compound & space group & case & observed & functional & remark & result \\
\hline
Pb2TiSnO6 & I4mm & -0.8% biaxial strain in the (001) plane & - & LDA & - & harmonic average of the effective mass of holes over crystal directions 0.567 m0 \\
intermetallic NiCu4 & C2/m, #12 & +1% biaxial strain in the (100) plane & - & LDA & - & electronic DOS in a window of about ±0.2 eV centered on the Fermi energy 0.432 states/eV per atom; E_strain 1.828 meV per atom; ⟨σ∥⟩ (tension positive) 2.824 GPa \\
Fe5B2Ge & I4/mcm, #140 & - & - & PBE & - & net spin moment 1.13 μB per atom \\
Heusler MgNi2In & - & +1.5% biaxial strain in the (001) plane & - & r2SCAN & doubtful: it includes the strain energy of another functional's geometry & E_strain 3.798 meV per atom \\
ordered Ge2.5Si0.5N4 & R-3m, #166 & - & - & PBEsol & - & εs 14.8 \\
GeSi5 & P3m1, #156 & - & - & RPBE & - & cell volume per atom 21.4 Å3/atom \\
vanadium(IV) oxide(B) & - & - & - & r2SCAN & - & electronic DOS in a window of about ±0.4 eV centered on the Fermi energy 0.371 states/eV per atom; spin polarisation in the vicinity of the Fermi level 99.97 %; largest local magnetic moment (spin contribution) 1.175 μB \\
orthorhombic potassium metaniobate & - & - & volume 12.94 Å³/atom (diffraction) & PBE & - & cell volume per atom 13.4 Å3/atom \\
intermetallic Ta2NbWAl12 & Pmmm, #47 & - & - & PBEsol & - & maximum distance from W to its first-shell neighbors 2.845 Å \\
Sn2SeCTe5 & P3m1, #156 & at 2 GPa & - & HSE06 & - & theoretical electronic band gap 0.00 eV \\
GaAl3P3As & R3m & +3% uniaxial strain along [0001], other dimensions held & - & MACE-MPA-0+D3(BJ) (machine-learned potential) & - & E_strain 9.686 meV per atom; uniaxial normal stress (compression negative) 4.891 GPa \\
cesium potassium chromium fluoride (CsKCrF6) & P63mc, #186 & - & - & r2SCAN & - & largest local magnetic moment (spin contribution) 1.950 μB \\
copper manganese oxide (CuMnO2) & P-1, #2 & - & CuMnO2 (C2/m): volume 11.38 Å³/atom (diffraction) & SevenNet-0 (machine-learned potential) & - & cell volume per atom 12.2 Å3/atom \\
TiHfCN & P4/mmm, #123 & -2.4% biaxial strain in the (100) plane & - & SevenNet-l3i5 (machine-learned potential) & - & E_strain 24.38 meV per atom; ⟨σ∥⟩ (tension positive) -15.09 GPa \\
Cu6InBi & Pmm2 & - & - & PBE+SOC & - & electronic DOS in a window of about ±0.2 eV centered on the Fermi energy 0.290 states/eV per atom \\
Hf2SnGeO8 & Cmmm & -0.75% biaxial strain in the (010) plane & - & rev-vdW-DF2 & - & average electron effective mass 0.36 m0 \\